Calculated properties

| compound | symmetry | system | theory | remark | result | observed |
|---|---|---|---|---|---|---|
| rhombohedral Ca4Au2Ge(10-11) | #166 | 8.6 Å thick film | r2SCAN+rVV10 | - | theoretical band gap 0.00 eV | - |
| tetragonal CaBi(110) | #123 | 5.2 Å thick film | LDA | doubtful: it includes the strain energy of another functional's geometry | surface energy 0.71 J/m2 | - |
| hexagonal ZrAuIn | #186 | W on the Zr site, 1 out of 12 | PET-OMat-S (machine-learned potential) | - | substitution energy 3.38 eV | - |
| cubic AuIn2(311) | #225 | 11.8 Å thick film | MGGAC | - | density of states within about 0.2 eV of the Fermi level 0.443 states/eV per atom | - |
| Cu2ZnGeTe4 | I-42m | Hf substituting for Zn, 1 in 4 | r2SCAN | - | lattice constant a 6.084 Å; lattice constant c 12.06 Å; mean distance from the doped site to its 4 nearest neighbours 2.737 Å; change in volume per atom 2.479 % | - |
| MgLaRhSi2 | I-4m2 | (100) surface, 10.3 Å film | vdW-DF-cx | - | work function 3.25 eV | - |
| tetragonal VNi12Sb3 | #123 | Al on the Ni site (site 5 of 5), with 8.33% aluminum | HSE06 | - | density of states within about 0.4 eV of the Fermi level 0.379 states/eV per atom | - |
| tetragonal Pt5Ni4 | #139 | - | MEAM (force field) | - | lowest optical phonon at the zone centre (negative if imaginary) 92.84 cm⁻¹ | - |
| tetragonal LaYO2Te(100) | #107 | 8.0 Å thick film | rVV10 | doubtful: it includes the strain energy of another functional's geometry | surface energy 1.06 J/m2 | - |
| monoclinic CoNb2Se6 | #12 | - | r2SCAN+rVV10 | - | density 6.131 g/cm³; mean distance to the nearest neighbour 2.446 Å; lattice constant a 12.68 Å; lattice constant b 3.356 Å; lattice constant c 10.41 Å; β of the conventional cell 118.4 ° | - |
| triclinic Ni6Au2Sn4BiSb | #1 | - | PET-OMat-S (machine-learned potential) | - | shear modulus (Hill average) 36.45 GPa; Young's modulus (Hill average) 97.68 GPa; highest zone-centre vibration of the computed cell 237.0 cm⁻¹; energy of mixing from Ni3AuSn2Sb and Ni3AuSn2Bi in the Cm structure 0.648 meV/atom; Poisson's ratio (Hill average) 0.340; longitudinal speed of sound in a polycrystal 3.835 km/s | - |
| tetragonal RbSrCl2Br(100) | #127 | 11.4 Å thick film | PBEsol+D3(BJ) | - | ionization energy 6.64 eV | - |
| orthorhombic BaNiGe | #62 | - | SevenNet-0 (machine-learned potential) | - | formation energy -0.54 eV/atom | - |
| HfNbPd | - | slab model of the (100) surface, thickness ≈ 8 Å, indices referred to the ordered cell, Pt substituted for the outermost Pd | vdW-DF3-opt1 | - | work function 4.02 eV | - |
| Fe4Pt5Ni4 | P-1 | neutral Ni-on-Pt antisite (next to 4 Fe and 8 Pt), 26-atom cell | r2SCAN | - | density of states within about 0.4 eV of the Fermi level 0.663 states/eV per atom; spin polarisation near the Fermi level -57.97 %; net spin moment of the cell 36.06 μB; largest spin moment on one atom 3.347 μB | - |
| hcp Co | - | - | r2SCAN | - | density of states within about 0.2 eV of the Fermi level 0.776 states/eV per atom; spin polarisation near the Fermi level -68.14 %; largest spin moment on one atom 1.854 μB; orbital moment of the most magnetic element 0.083 μB | ordered moment = 1.71 μB (powder, for Co) |